When PbO2 (P42/mnm) is measured, the formation enthalpy is -66.1 kcal/mol, or -0.955 eV/atom (298 K). When β-PbO2 (space group P4_2/mnm) is calculated with DFT-PBEsol, the formation energy is -0.82 eV per atom.

In experiments on C12H12CrO6 (R3), the volume is 10.30 Å³/atom (293 K, diffraction). We ran PET-OMAD-S+D3(BJ) (machine-learned potential) on C12H12CrO6 (space group R3) and found that its volume is 9.8 Å³ per atom.

When Al8PAs3Sb4 (space group C2) (-0.75% uniaxial strain along [010]) is calculated with DFT-r2SCAN, the longest distance from Sb to its first shell of neighbours is 2.673 Å and the mean transverse strain is 0.248 %.

When FeCs2BrF6 (space group I4/mmm) is calculated with TASK, the net magnetic moment is 0.50 μB per atom.

When InScMgSiO6 (space group R3) (on the lattice of MgAlInSiO6) is calculated with DFT-HSE06, the mean distance to the nearest neighbour is 1.846 Å and the mean distance from the Sc site to its 6 nearest neighbours is 2.069 Å.

We ran DFT (LDA) on SnZn3Ag12 (space group P4/mmm) and found that its density of states within about 0.4 eV of the Fermi level is 0.261 states/eV per atom.

We ran PET-OMAD-S (machine-learned potential) on In6N5As (space group P31m) (-2.4% uniaxial strain along [11-20]) and found that its energy relative to the unstrained cell is 3.939 meV/atom and its uniaxial stress, positive in tension is -2.957 GPa.

When NdS3 (space group Cmcm) (at 2 GPa) is calculated with r2SCAN+D3(BJ), the net magnetic moment is 0.73 μB per atom.

When N2 (solid, Pa-3) is measured, the density is 1.03 g/cm³ (corrected to 0 K). We ran rev-vdW-DF2 on N (space group R-3c) and found that its lattice constant a is 9.434 Å, its lattice constant c is 12.70 Å, its density is 1.141 g/cm³, its mean distance to the nearest neighbour is 1.111 Å, its shortest distance from N to its first shell of neighbours is 1.110 Å and its longest distance from N to its first shell of neighbours is 1.111 Å.

In the lab, unstrained Nb2O5 (phase not stated) shows an electron mass of 3 m_e (density-of-states). When Nb2O5 (space group Pmma) (+2% biaxial strain in the (001) plane) is calculated with TASK, the mean electron effective mass is 0.60 electron masses.

When Cr3P4 (space group Immm) is calculated with DFT-PBEsol, the density is 5.591 g/cm³, the mean distance to the nearest neighbour is 2.318 Å, the lattice constant a is 2.934 Å, the lattice constant b is 3.066 Å, the lattice constant c is 18.48 Å and the mean distance from the Cr site to its first shell of neighbours is 2.411 Å.

When Pt2Si3 (space group P-4c2) is calculated with PET-OMat-S (machine-learned potential), the formation energy is -0.22 eV per atom.

When C6H12N2O4 (space group P-1) (at 4 GPa) is calculated with HSE06+D3, the longest distance from N to its first shell of neighbours is 1.050 Å and the change in volume is -12.35 %.

We ran PBEsol+DMFT on Pt3Mn2Fe (space group P3m1) (remark: not the ground state) and found that its largest lasting moment of a d shell in the paramagnet is 3.728 μB and its largest instantaneous moment of a d shell is 3.858 μB.

When In3ZnAsTe4 (space group P1) (P1 order with 39% unlike pairs) is calculated with DFT-PBEsol, the energy relative to the P1 order with 50% unlike pairs is 7.304 meV/atom.

When SnH3BrClF (space group Pnma) is calculated with r2SCAN+D3(BJ) (remark: without LO-TO splitting), the highest zone-center phonon frequency is 2017 cm⁻¹.